Q: What does PBEsol give for Al2 Ca1 Te4 [#125]?
A: The elastic Debye temperature is 202.5 K.

Task: estimate the HSE06 result for Ga2 Ge2 La1 [#164].
Answer: volume 23 Å³ per atom

Task: estimate the LDA result for Au1 Cu5(100) surface [#65] (11.0 Å thick film) (remark: doubtful: it includes the strain energy of another functional's geometry).
Answer: surface energy 2.1 J/m²

Task: estimate the r2SCAN result for Hf1 In1 Ni1 Pt1(110) surface [#216] (11.3 Å thick film).
Answer: calculated band gap 0.0 eV

Task: estimate the WC result for Al2 Os1(001) surface [#139] (4.1 Å thick film).
Answer: calculated band gap 0.0 eV

Q: What does HISS give for ordered Hg0.4Zn0.6Se(100) surface [#44] (8.2 Å thick film)?
A: The electron affinity is 4.0 eV.

Q: What does PBEsol give for a substitutional Ir impurity at the Zr site in ZrS (zirconium monosulfide) [#129] (1-in-16 replacement)?
A: The density of states within about 0.4 eV of the Fermi level is 0.539 states/eV per atom.

Q: What does r2SCAN+SOC give for Al5 Ir4 Ti1(110) surface [#123] (8.3 Å thick film)?
A: The density of states within about 0.2 eV of the Fermi level is 0.475 states/eV per atom.

Q: What does HISS give for C4 Ga1 Ti8 [#87]?
A: The density of states within about 0.4 eV of the Fermi level is 0.381 states/eV per atom.

As measured, undoped BiO2 (C2/c) has a band gap of 2.0 eV (powder).
Task: estimate the HSE06 result for a substitutional N impurity at the O site (2-fold site) in BiO2 (dibismuth tetroxide) [#52] (1-in-32 replacement).
Answer: calculated widest gap near the Fermi level 1.978 eV, calculated gap between filled and empty levels 1.978 eV, net spin moment of the cell 1 μB and largest spin moment on one atom 0.866 μB

Task: estimate the r2SCAN+rVV10 result for S substituting for O (4-fold site) in Mg2BiPO6 [Cmcm] (1 in 24).
Answer: calculated widest gap near the Fermi level 3.319 eV and calculated gap between filled and empty levels 3.319 eV

Q: What does rVV10 give for a substitutional Ni impurity at the Cr site (site 2 of 2) in ordered CrW0.5Mo0.5C2 [#25] (1-in-8 replacement)?
A: The density of states within about 0.4 eV of the Fermi level is 0.372 states/eV per atom.

Task: estimate the BLYP result for Co3 Nb2 Zn2(0001) surface [#166] (19.0 Å thick film).
Answer: density of states within about 0.2 eV of the Fermi level 0.526 states/eV per atom, spin polarisation near the Fermi level 15.64 % and largest spin moment on one atom 0.853 μB

Q: What does LDA give for a neutral Si-on-Sn antisite defect (site 1 of 2) in Si6 Sn1 [#8] (supercell size: 42 atoms, chemical potential limit: Sn-rich) (remark: doubtful: it includes the strain energy of another functional's geometry)?
A: The formation energy is -0.6 eV.

Q: What does r2SCAN give for a substitutional Rb impurity at the Sr site (10-fold site) in O5 Sr3 Ti1 [#140] (1-in-12 replacement)?
A: The net spin moment of the cell is 1 μB and the largest spin moment on one atom is 0.274 μB.

Task: estimate the r2SCAN result for a substitutional Ga impurity at the Ir site in B2 IrAl [#221] (1-in-16 replacement).
Answer: lattice constant a 3.000 Å, mean distance from the doped site to its 8 nearest neighbours 2.627 Å and change in volume per atom 0.634 %

Q: What does r2SCAN+D3(BJ) give for a neutral vanadium-on-Ag antisite defect in Ag1 F6 V1 [#132] (supercell of 32 atoms)?
A: The net spin moment of the cell is 4 μB and the largest spin moment on one atom is 1.565 μB.

Task: estimate the r2SCAN result for a substitutional Mg impurity at the Zn site in Pt6 Sc1 Zn1 [#123] (1-in-4 replacement).
Answer: lattice constant a 3.945 Å, lattice constant c 7.859 Å, mean distance from the doped site to its 12 nearest neighbours 2.779 Å and change in volume per atom 0.304 %

Q: What does HSE06+D3(BJ) give for a substitutional Ga impurity at the Zn site in F2 N2 Zn1 [#12] (1-in-7 replacement)?
A: The calculated widest gap near the Fermi level is 6.686 eV and the calculated gap between filled and empty levels is 0.000 eV.

Task: estimate the MACE-MPA-0 (machine-learned potential) result for YAsO4 (yttrium orthoarsenate) [#180].
Answer: formation energy -2.3 eV per atom

Task: estimate the MVS result for a neutral Si-on-Ni antisite defect (site 1 of 3) in Al1 Ca2 Ni4 Si3 [#115] (supercell of 30 atoms).
Answer: density of states within about 0.4 eV of the Fermi level 0.538 states/eV per atom

Q: What does HSE06 give for Ag3 Cu2(110) surface [#139] (7.9 Å thick film)?
A: The density of states within about 0.2 eV of the Fermi level is 0.217 states/eV per atom.

Q: What does r2SCAN+D3(BJ) give for ordered Zr0.5Ti0.5B2(11-20) surface [#191] (9.3 Å thick film)?
A: The density of states within about 0.2 eV of the Fermi level is 0.433 states/eV per atom.

Q: What does PBEsol give for Ca2 Se4 Sn1(010) surface [#55] (11.7 Å thick film)?
A: The surface energy is 0.6 J/m².